DFT results

We ran GLLB-SC on zinc-blende cadmium telluride ((001) biaxial strain, ε_∥ = +1%, ε_⊥ = 0) and found that its hole mass (harmonic mean over directions) is 0.194 m_e. Measurements on unstrained CdTe (F-43m) find a hole mass of 0.72 m_e.

When B2AsSb (P-4m2) (at 12 GPa) is calculated with PBEsol (remark: without LO-TO splitting), the top optical phonon is 738 cm-1.

When InAl₂NAs₂ (I4̄m2, No. 119) (biaxially strained by +2% in the (001) plane) is calculated with r2SCAN, the volume is 19 Å³/atom.

When TiInN₂ (P4/mmm, No. 123) (1/1 SL) is calculated with PET-MAD-S 1.6 (machine-learned potential), the energy of formation is -0.7 eV/atom.

We ran PBEsol on platinum(IV) oxide (P4₂/mnm, No. 136) (in the SnO₂ lattice) and found that its mean distance to the nearest neighbour is 2.061 Å and its mean distance from the Pt site to its 6 nearest neighbours is 2.068 Å.

When TaAs (I41md) is calculated with PET-OMAD-S (machine-learned potential), the volume is 17 Å³/atom.

When Ni₃Sn₂Te₂ (R3̄m, No. 166) is calculated with PW91 (remark: doubtful: it includes the strain energy of another functional's geometry), the energy of formation is -0.1 eV/atom.

When wurtzite aluminum nitride (P6₃mc, No. 186) is calculated with PBEsol, the volume is 10 Å³/atom. Measurements on it find a volume of 10.43 Å³/atom (diffraction).